First-principles data

Formula; Space group; Case; Theory; Remark; Result; measured
CaNi₂GaSi; I4mm; -; DFT (PBEsol); -; cell volume per atom 16 Å3/atom; -
Mg₂Zn₃S₃Te₂; R3m; +2% [11̄00] uniaxial strain, lateral dimensions fixed; hybrid DFT (HSE06); -; "theoretical direct band gap 1.485 eV; energy relative to the unstrained structure 2.761 meV atom⁻¹; stress along the uniaxial loading direction (positive for tension) 1.770 GPa"; -
LiTi₂As₃; P4̄m2; -; PET-OMat-S (machine-learned potential); -; softest optical mode frequency at q = 0 (negative if unstable) 78.71 1/cm; -
Rh₄Cu; I4/m; -; PET-OMat-S (machine-learned potential); -; "C44 140.0 GPa; Γ-point frequency of the computational cell's topmost phonon branch 213.2 1/cm; Poisson's ratio νH in the Hill approximation 0.289; isotropic aggregate VP 5.618 km/s; shear sound speed (polycrystalline) 3.059 km/s; ΘD (elastic) 425.0 K"; -
Li₂CdSiSe₄; I4̄2m; -; PET-OMAD-S (machine-learned potential); -; bulk modulus K 37 GPa; -
In₃PAsSb; Imm2; -; DFT (PBEsol); without LO-TO splitting; ω_max(Γ) 285 1/cm; -
Sr2RuH6; Fm-3m; -; DFT (PBEsol); -; me* 0.70 m₀; -
CuAsTe; P3̄m1; -; DFT (r2SCAN); -; density of states within about 0.2 eV of the Fermi energy 0.311 states/eV per atom; -
alpha-AgGaO2; R-3m; +4.5% shear strain between [11-20] and [0001]; DFT (LDA); without LO-TO splitting; ω_max(Γ) 674 1/cm; unstrained AgGaO2 (3-layer polytype, R-3m): highest zone-centre phonon = 674 cm⁻¹ (powder, Raman)
WMoSiGe₃; Cm; uniaxial strain ∥ [100]: -1%; DFT (r2SCAN); -; "unit-cell edge length a 8.650 Å; unit-cell parameter b 3.298 Å; lattice parameter c 6.593 Å; density ρ 10.01 g cm⁻³; ⟨dNN⟩ 2.621 Å; shortest Ge nearest-neighbour distance 2.592 Å"; -
Cd₈Al; I4/mmm; -; SevenNet-l3i5 (machine-learned potential); without LO-TO splitting; ω_max(Γ) 118 1/cm; -
CsTl₂InBr₄; P2/m; -; DFT (PBEsol); -; bulk modulus K 19 GPa; -
Ti₃Ag; Pm3̄n; -2% (001) biaxial strain; hybrid DFT (HSE06); -; theoretical energy gap 0.0 eV; -
BaCa2MgO; P4/mmm; on the lattice of BaSr2MgO; WC; -; density of states within about 0.2 eV of the Fermi energy 0.604 states/eV per atom; -
Ba₆MgZnO₈; R32; -; hybrid DFT (HSE06); -; cell volume per atom 19 Å3/atom; -
InGa5N6; P3m1; -; MACE-MPA-0+D3(BJ) (machine-learned potential); without LO-TO splitting; ω_max(Γ) 712 1/cm; -